First-principles data

Compound & Space group & experiment & Method & Result \\
\hline
cubic diamond (carbon) & - & volume 5.67 Å³/atom (293 K, diffraction) & PBE+D3(BJ) & volume 5.7 Å³/atom \\
Al3AgCo & #156 & - & PBEsol & bulk modulus 125 GPa \\